DFT results

When ZrAl3-type Pd3Tl ((110) biaxial strain, ε = +1%) is calculated with LDA (remark: doubtful), the electronic density of states near the Fermi level (within about 0.2 eV) is 0.336 states/eV per atom.
We ran revPBE on hcp Nb (P63/mmc) and found that its electronic density of states near the Fermi level (within about 0.2 eV) is 1.435 states/eV per atom and its mean Fermi speed is 4.603 10⁵ m/s.
We ran PET-OMAD-S (machine-learned potential) on cubic K3Sb (at 2 GPa) and found that its lowest Γ-point phonon frequency excluding acoustic modes (imaginary reported as negative) is 79.16 cm-1.
We ran PBE+D3 on GeBi2I2 (R-3m) ((0001) biaxial strain, ε = +2.4%) (remark: doubtful) and found that its electronic density of states near the Fermi level (within about 0.2 eV) is 0.044 states/eV per atom.
We ran GGA-PBE on ordered KCl0.5I0.5 (R-3m) and found that its mean atomic volume is 39 Å³/atom.
In experiments on Ga2O3 (alpha (corundum, rhombohedral), R-3c), the electron mass is 0.316 m_e (film, along c, infrared ellipsometry). We ran AM05 on corundum-type Ga2O3 (+2% axial strain in the [0001] direction) and found that its average electron effective mass is 0.23 m_0.
We ran GGA-PBE on L10 MnAl and found that its mean atomic volume is 13 Å³/atom.
We ran r²SCAN on LuYTa2O8 (C2) (remark: doubtful) and found that its average electron effective mass is 1.47 m_0.
When Nb6AsP5 (C2) (+3% axial strain in the [100] direction) is calculated with LAK, the calculated bandgap energy is 0.0 eV.
Experiment gives unstrained VFeCoGe (alloy, Im-3m) a saturation moment per atom of 0.4481 μB (100 K, magnetization isotherm to 3 T). We ran LDA on VFeCoGe (F-43m) (-1.5% axial strain in the [111] direction) and found that its magnetic moment is 0.5 Bohr magnetons per atom.
Experiment gives unstrained BaTiO3 (tetragonal, P4mm) a band gap of 3.3 eV. We ran HSE06+D3(BJ)-ATM on hexagonal BaTiO3 (P63/mmc) (+2% uniaxial strain along [1-100], other dimensions held) and found that its calculated bandgap energy is 3.2 eV.
We ran rev-vdW-DF2 on BeMnPCl (Cm) and found that its maximum local spin moment is 3.907 μ_B.
Measurements on Ba3SrTa2O9 (P63/mmc) find a volume of 16.34 Å³/atom (diffraction). We ran SevenNet-0 (machine-learned potential) on Ba3SrTa2O9 (P-3m1) and found that its mean atomic volume is 16 Å³/atom.
When La2YScO6 (Amm2) is calculated with r²SCAN (remark: doubtful), the hole eff. mass (directional harmonic avg.) is 1.253 m_0.
We ran PET-OMAD-S (machine-learned potential) on AgAl (P213) (remark: without LO-TO splitting) and found that its maximum zone-center phonon frequency (no LO-TO splitting) is 286 cm-1.
We ran optB88-vdW on ordered GaP0.5Sb0.5 (P-4m2) and found that its C44 is 42.23 GPa, its Poisson's ratio (Hill) is 0.233, its Vickers hardness HV from an empirical formula is 5.185 GPa, its longitudinal sound velocity vl (polycrystalline) is 4.569 km/s, its polycrystalline transverse sound velocity is 2.697 km/s and its elastic-constant Debye temperature TD is 301.5 K.